Calculated properties

Calculations on a neutral S-on-Se antisite (site 3 of 4) in Ga2Se2S (space group P1) (30-atom cell) with GGA-PBE yield an avg. 1NN radial relaxation around the defect (+ outward, − inward) of -0.037 Å and a greatest distance moved by any host atom of 0.057 Å.
Calculations on IrTiSi₂(010) surface (space group P2₁/m, #11) (4.0 Å thick) with GGA-PBEsol yield a specific surface energy of 1.7 J/m².
Calculations on CsCl-type TlCa with GGA-PBEsol yield a DOS near EF (about ±0.4 eV) of 0.491 states/eV per atom.
With RPBE, we obtain for Ge substituting for Si in Co2HfSi2 (space group I4/mmm) (1 in 10) (remark: doubtful: it includes the strain energy of another functional's geometry) a substitution energy E_sub of 0.9 eV.
With GGA-PBEsol, we obtain for PdPtSi(100) surface (space group I4̄m2, #119) (8.0 Å thick) an average nearest-neighbor distance ⟨dNN⟩ of 2.410 Å, a slab thickness d between the centres of the outermost atoms of 6.043 Å and a shortest interatomic contact of 2.392 Å.
With HSE06@PBE, we obtain for wurtzite zinc monoselenide (space group P6₃mc, #186) a calculated width of the largest electronic gap close to EF of 2.400 eV and a calculated gap between the highest occupied and lowest unoccupied levels of 2.400 eV. Experimentally, it has a band gap of 2.8 eV (wurtzite, 0 K, direct).
With HSE06@PBE, we obtain for HfSSe (space group P2/m, #10) a calculated band gap of 1.2 eV.
Calculations on a 2D form of tungsten(IV) sulfide (space group P6₃/mmc, #194) (2-layer-thick film) with GGA-PBE yield a VBM depth below vacuum of 5.1 eV. Experimentally, WS2 (R3m) has an ionisation energy of 5.74 eV (film, 1 layer).
Calculations on cubic dititanium carbide(001) surface (8.6 Å thick) with GGA-PBE yield a specific surface energy of 1.9 J/m².
Calculations on Ni₂Pd₂Co(110) surface (space group I4mm, #107) (7.4 Å thick) with GGA-PBE yield a work function φ of 4.6 eV.
Calculations on a neutral germanium antisite on the silicon site (Ge_{Si}) in Ge₂SiN₄ (space group I4̄2d, #122) (28-atom cell, chemical potentials of the pure elements) with GGA-PBEsol yield a formation energy of 2.5 eV.
With GGA-PBE, we obtain for a neutral silicon antisite on the cobalt site (Si_{Co}) in Ni₂CoSi₆ (space group P3̄m1, #164) (calculated in a cell of 36 atoms) an avg. 1NN radial relaxation around the defect (+ outward, − inward) of 0.121 Å and a greatest distance moved by any host atom of 0.135 Å.
With rSCAN, we obtain for Cu₂BaS₂(100) surface (space group I4/mmm, #139) (5.8 Å thick) (remark: doubtful: it includes the strain energy of another functional's geometry) a specific surface energy of 0.9 J/m².
With revPBE, we obtain for AsFe2SbO6 (space group R3m) a calculated width of the largest electronic gap close to EF of 0.671 eV and a calculated gap between the highest occupied and lowest unoccupied levels of 0.671 eV.
Calculations on a 2D form of AlIn₃Sb₂Bi₂ (space group Fmm2, #42) (2-layer-thick film) with PBE+D3(BJ) yield a cleavage energy Ecl of 0.8 J/m².
With GGA-PBEsol, we obtain for a tantalum-on-niobium substitution (Ta_{Nb}) in MoNb₂Si₆ (space group C222, #21) (12.5% Ta-doped) a DOS near EF (about ±0.4 eV) of 0.323 states/eV per atom.